Task: estimate the r2SCAN result for ZrGeTe4 (space group Cmc21).
Answer: unit-cell parameter a 4.029 Å, unit-cell parameter b 16.76 Å, unit cell dimension c 11.15 Å, crystallographic density Dx 5.946 g/cm³ and nearest-neighbor distance averaged over all atoms 2.741 Å
Experiment gives it a = 3.979, b = 15.93, c = 10.996 Å (150 K, diffraction, on the paper's own axes).